First-principles data

## Y2AlSi2 (Immm)
r2SCAN meta-GGA results
volume: 20.4 Å³/atom
experiment: volume = 20.17 Å³/atom (diffraction)

## K₂Cr₄O₁₃ (potassium tetrachromate) (Pc)
r2SCAN meta-GGA results
heat of formation: -1.87 eV atom⁻¹

## Sr₅Nb₄O₁₅ (P-3c1)
r2SCAN meta-GGA results
mass density: 5.45 g cm⁻³
energy relative to the most stable decomposition products: -20 meV per atom
E_coh: 6.44 eV atom⁻¹
experiment: Sr5Nb4O15 (phase not stated): density = 5.49 g/cm³ (from XRD lattice parameters)

## ScNi₅ (P6/mmm)
r2SCAN meta-GGA results
heat of formation: -0.26 eV atom⁻¹